ThO2 in Fm-3m by vdW-DF-cx -> C33 365 GPa, C44 77.9 GPa, C66 77.9 GPa; vs experiment: C44 = 79.7 GPa (fluorite, single crystal, 300 K, ultrasonic pulse-echo)
Cr in Im-3m by vdW-DF3-opt2 -> C33 481 GPa, C44 98.9 GPa, C66 98.9 GPa; vs experiment: C44 = 100 GPa (bcc)